Simulation summary

Task: estimate the HSE06 result for YSc2GaN4 (R3m).
Answer: calculated bandgap energy 1.50 eV

Q: What does HSEsol give for 2H-tungsten diselenide (+3% axial strain in the [11-20] direction)?
A: The calculated minimum direct band gap is 1.749 eV.
As measured, WSe2 (P63/mmc) has a smallest direct gap of 1.69 eV (as the energy of the A exciton, extrapolated to 0 K, by reflectance contrast spectroscopy, on a flake 20 nm thick).

Q: What does r2SCAN50 give for tin disulfide (Pnnm, #58) (cell parameters taken from PbS2)?
A: The calculated bandgap energy is 2.74 eV.
Experimentally, SnS2 (P-3m1) has a band gap of 2.2 eV (n-type).

Task: estimate the LDA result for TiRhPtIn (I-4m2, #119) (cell parameters taken from ScRhPtIn).
Answer: density of states within about 0.2 eV of the Fermi energy 0.848 states/eV per atom and average band velocity magnitude at E_F 2.006 10⁵ m/s